{"formula": "Nb₄Al₃", "sg": "P6/mmm, #191", "xc": "mBEEF", "volume [Å³/atom]": 16.5}
{"formula": "Cr₄FeAl₅", "sg": "P4/mmm, #123", "xc": "r2SCAN", "volume [Å³/atom]": 13.6}
{"formula": "La₂Ti₂O₅Se₂", "sg": "I4/mmm, #139", "xc": "MACE-MPA-0+D3(BJ) (machine-learned potential)", "volume [Å³/atom]": 16.6}
{"formula": "Cu₂Au₆In", "sg": "Immm, #71", "xc": "PBEsol", "volume [Å³/atom]": 16.3}
{"formula": "RuPtPdNi₅", "sg": "P4/mmm, #123", "xc": "PBEsol", "volume [Å³/atom]": 11.9}
{"formula": "ScZrTaO₆", "sg": "P4₂nm, #102", "case": "at a pressure of 10 GPa", "xc": "r2SCAN", "volume [Å³/atom]": 11.7}
{"formula": "InGa₄PAs₄", "sg": "R3m, #160", "xc": "GFN1-xTB (tight binding)", "volume [Å³/atom]": 23.9}
{"formula": "dolomite-type MgCdC2O6", "sg": "R-3", "case": "-3% uniaxial strain along [11-20]", "xc": "PBEsol", "volume [Å³/atom]": 10.2, "expt.": "unstrained MgCdC2O6 (R-3): volume 10.30 Å³/atom (diffraction)"}
{"formula": "GdRhP", "sg": "I41md", "xc": "PET-OMat-S (machine-learned potential)", "volume [Å³/atom]": 19.2}
{"formula": "La4AsS3", "sg": "R-3m", "xc": "PBEsol", "volume [Å³/atom]": 25.4}
{"formula": "Y₃Ir₃Sn", "sg": "Cmcm, #63", "xc": "r2SCAN", "volume [Å³/atom]": 21.6}
{"formula": "HRhS₂", "sg": "Pmn2₁, #31", "case": "+0.8% (010) biaxial strain", "xc": "r²SCAN+rVV10", "volume [Å³/atom]": 15.8}
{"formula": "Mn₅FeCo₆", "sg": "Cmmm, #65", "xc": "MEAM (force field)", "volume [Å³/atom]": 11.4}
{"formula": "TiNbSe", "sg": "P4/nmm, #129", "xc": "rev-vdW-DF2", "volume [Å³/atom]": 18.3}
{"formula": "BaGe₂", "sg": "P6/mmm, #191", "xc": "r2SCAN", "volume [Å³/atom]": 28.3, "expt.": "BaGe2 (I41/amd): volume 27.76 Å³/atom (diffraction)"}
{"formula": "La₄Zn₄Al₃In", "sg": "Pm, #6", "case": "uniaxially strained by -2.25% along [100]", "xc": "CHGNet 0.3.0 (machine-learned potential)", "volume [Å³/atom]": 23.8}